Calculations on thenardite (Na2SO4) (Fddd) with SevenNet-0+D3(BJ) (machine-learned potential) yield a volume of 13 Å³/atom. As measured, Na2SO4 (Fddd) has a volume of 12.67 Å³/atom (diffraction).
Calculations on a sheet of CoO2 with GGA-PBEsol yield a net magnetic moment of 0.3 μB/atom.
Calculations on GeSn3 (P-4m2) with PET-MAD-S 1.6 (machine-learned potential) yield an elastic constant C44 of 26.93 GPa.
With r²SCAN, we obtain for bcc In a density of states within about 0.2 eV of the Fermi level of 0.455 states/eV per atom, a mean Fermi velocity of 15.49 10⁵ m/s, an elastic constant C11 of 35.79 GPa, an elastic constant C12 of 41.35 GPa and an elastic constant C44 of 6.47 GPa.
Calculations on InAlBN3 (P3m1) with r²SCAN yield a theoretical smallest direct gap of 1.415 eV.
Calculations on MgTe (F-43m) with GGA-PBEsol yield a Poisson's ratio (Hill average) of 0.356, a longitudinal speed of sound in a polycrystal of 3.708 km/s, a transverse speed of sound in a polycrystal of 1.752 km/s and an elastic Debye temperature of 182.3 K.
Calculations on ordered Ga0.125Al0.875 (Cmmm) (-1% axial strain in the [010] direction) with GGA-PBEsol yield a lattice constant b of 11.26 Å and a density of 3.288 g/cm³.
Calculations on ordered Si0.375Ge0.625 (Pmm2) (biaxially strained by -0.75% in the (100) plane) with Tersoff (force field) yield a volume of 21 Å³/atom.
Calculations on SnCSi (C2/m) with DFT-LDA yield a lowest optical phonon at the zone centre (negative if imaginary) of 116.5 cm⁻¹.
Calculations on Zn2HfSnO6 (R3) (biaxially strained by +0.8% in the (10-10) plane) with MACE-MPA-0 (machine-learned potential) yield an energy relative to the unstrained cell of 1.155 meV/atom and a mean in-plane stress, positive in tension of 1.976 GPa.
Calculations on HfMoN2 (P-6m2) (pressure: 6 GPa) with GGA-PBEsol yield a change in volume of -1.827 %.
Calculations on Zn4SSeTe2 (Pm) (pressure: 1.5 GPa) with GGA-PBE yield a mean electron effective mass of 0.10 m_e.
With GGA-PBE, we obtain for ordered Sc0.5In0.5N (Cm) (remark: doubtful) a mean electron effective mass of 0.34 m_e.
With DFT-LDA, we obtain for BP (P6_3/mmc) (remark: doubtful: it includes the strain energy of another functional's geometry) an energy relative to the wurtzite structure of 467.7 meV/atom.
With GGA-PBE, we obtain for MgCd5O6 (Cm) a volume of 16 Å³/atom.
With PW91, we obtain for alpha-PbF2 a theoretical band gap of 4.3 eV. In the lab, PbF2 (phase not stated) shows a band gap of 5.8 eV (300 K).
Calculations on Cu6TeSe5 (P3m1) with PET-MAD-S 1.6 (machine-learned potential) yield a volume of 20 Å³/atom.
Calculations on PtCuAsS2 (Cmc2_1) (+1.2% axial strain in the [010] direction) with r²SCAN (remark: doubtful) yield a density of states within about 0.2 eV of the Fermi level of 0.071 states/eV per atom.
With GGA-PBEsol, we obtain for TiMoN2 (P-6m2) a density of states within about 0.2 eV of the Fermi level of 0.337 states/eV per atom and a mean Fermi velocity of 2.043 10⁵ m/s.
With GGA-PBEsol, we obtain for KSnAs (P6_3mc) a theoretical smallest direct gap of 0.465 eV.
With GGA-PBEsol, we obtain for HfSnO4 (Cmmm) (biaxially strained by +0.8% in the (010) plane) a static dielectric constant of 18.
Calculations on GaAlCO (P63mc) with HSE yield a theoretical band gap of 1.8 eV.
Calculations on SnCdSeTe (P4/mmm) with DFT-LDA yield a density of states within about 0.2 eV of the Fermi level of 0.226 states/eV per atom, a mean Fermi velocity of 7.106 10⁵ m/s, a shear modulus (Hill average) of 27.93 GPa, a Young's modulus (Hill average) of 72.54 GPa, an elastic constant C11 of 102.7 GPa and an elastic constant C12 of 55.91 GPa.
With Tersoff (force field), we obtain for wurtzite GaAs (P6_3mc) (-1.6% axial strain in the [1-100] direction) an energy relative to the unstrained cell of 1.867 meV/atom and a uniaxial stress, positive in tension of -1.657 GPa.
With GGA-PBE, we obtain for Mn4Co8Ga3Ge (R-3m) a volume of 12 Å³/atom.
With GFN1-xTB (tight binding), we obtain for HfNb3S8 (I-42m) a density of states within about 0.4 eV of the Fermi level of 1.209 states/eV per atom.
With GGA-PBEsol, we obtain for LuAlO3 (R3m) a volume of 11 Å³/atom.
With GGA-PBEsol, we obtain for Pb2ZrTiO6 (P4/mmm) an elastic Debye temperature of 463.9 K.
With GGA-PBE, we obtain for NiSi2 (Fm-3m) a density of 4.727 g/cm³, a mean distance to the nearest neighbour of 2.358 Å, a lattice constant a of 5.445 Å and a mean distance from the Ni site to its 8 nearest neighbours of 2.358 Å. When NiSi2 (Fm-3m) is measured, the density is 4.89 g/cm³ (cubic) and a = 5.41 Å (C1 (CaF2 type)).
With GGA-PBEsol, we obtain for GaAlBN3 (P3m1) (pressure: 2.5 GPa) a volume of 9 Å³/atom.
With r2SCAN+D3(BJ), we obtain for AlB3N4 (Imm2) (pressure: 1 GPa) a mean electron effective mass of 0.65 m_e.
Calculations on ordered Sc0.5Ga0.5N (R-3m) (biaxially strained by +1% in the (0001) plane) with LAK yield a theoretical band gap of 2.1 eV.